DFT results

Crystal, Symmetry, Case, measured, Functional, Computed VBM–CBM gap [eV]
Y2S2Se, Immm, -, -, SCAN, 2.3
Pb2SnBr6, R-3m, external pressure of 3 GPa, -, rSCAN, 2.3
Zr3C, R-3c, -, -, HSE06, 0.0
Rb3AuC4N4, R3c, in the K3AuC4N4 lattice, -, r2SCAN0, 6.6
Pb3GeSn2, P3m1, -, -, HSE03, 0.0
HfAu4Zn3, P4/mmm, -, -, sX-LDA, 0.0
TaAlRu3, Cmcm, -, -, rev-vdW-DF2, 0.0
nickel carbide, R-3c, -, -, MS-B86bl, 0.0
CoCu2Ni, C2/m, -, -, HSE06, 0.0
Mg2PN3, Cmc21, -1% uniaxial strain along [001], "unstrained Mg2PN3 (Cmc21): band gap = 5.0 eV (powder, diffuse reflectance)", LDA, 3.6
Si2S3, R-3m, -, -, HSE06, 0.0
ordered K0.2Na0.8Br, R-3m, -, -, DD-r2SCANH+SOC, 7.1
ZrAuAg, I4mm, -, -, HSE06, 0.0
Mg2LaS3, P-3m1, -, -, HSE06, 0.0
MgZn3S2Te2, C2, "+1.6% uniaxial strain along [100], other dimensions held", -, r2SCAN, 2.2
In2AlSb3, P3m1, -, -, r2SCAN, 0.5
TiMoCAs, P-6m2, in the TiNbCAs lattice, -, HSE06, 0.0
BeHgGeSe4, I-4, -, -, HSE06, 1.7
AgZnVSO3, P1, -, -, r2SCAN, 1.7
GaAl2N3, P-3m1, -, "GaAl2N3 (alloy, P63mc): band gap = 4.87 eV (film, optical transmittance and reflectance)", PBEsol, 2.8
HfZr2C3, P3m1, (0001) in-plane biaxial strain of -0.8%, -, HSE06, 0.9
Al3InN4, P-43m, -, -, HSE06, 3.8
B2PN, R3m, -, -, TASK, 0.6
Fr2K3Cl5, C2/m, -, -, DD-r2SCANH, 8.0